Computed values

| formula | space group | case | method | calculated E_g [eV] | observed |
|---|---|---|---|---|---|
| AuLi₂ | No. 62 | - | DFT-HSE06 | 0.00 | - |
| AlCo₅IrMo | No. 38 | (100) biaxial strain, ε_∥ = -1.5%, ε_⊥ = 0 | HSEsol | 0.00 | - |
| Al4P3As | R3m | - | DFT-r2SCAN | 1.68 | - |
| orthorhombic GeS | - | sheared by +3.6% between the [010] and [001] axes | r²SCAN+rVV10 | 1.22 | unstrained GeS (Pnma): band gap 1.6 eV |
| BrCl₂Cs | No. 194 | (0001) biaxial strain, ε = +3% | DFT-HSE06 | 4.04 | - |
| KLiO₄Zn₃ | No. 8 | (001) biaxial strain, ε = +1.5% | DFT-HSE06 | 3.32 | - |
| Ti2P2O9 | P21/c | -1.6% uniaxial strain along [010] | DFT (LDA) | 3.10 | - |
| In3AlN3P | P3m1 | - | r²SCAN+D3(BJ) | 0.00 | - |
| C6H14AgN4O12 | P-1 | - | HSE06+D3(BJ) | 0.00 | - |
| C2N2S2Se | Pnma | - | GW (G0W0@HSE06) | 4.66 | - |
| CdO₂Pb₄S₁₂Sr₄Zn | No. 81 | - | DFT-HSE06 | 1.96 | - |
| AlRu₅Ti₄ | No. 123 | - | DFT (LDA) | 0.00 | - |
| Ti4InAs3 | P63/mmc | +3% biaxial strain in the (11-20) plane | DFT-HSE06 | 0.00 | - |
| ZrNbZn6 | Amm2 | - | HISS | 0.00 | - |
| enargite-type Cu₃PSe₄ | - | - | PBE0 | 1.96 | band gap 1.35 eV (optical band gap) |
| B₄GaMg | No. 191 | - | HSE12 | 0.00 | - |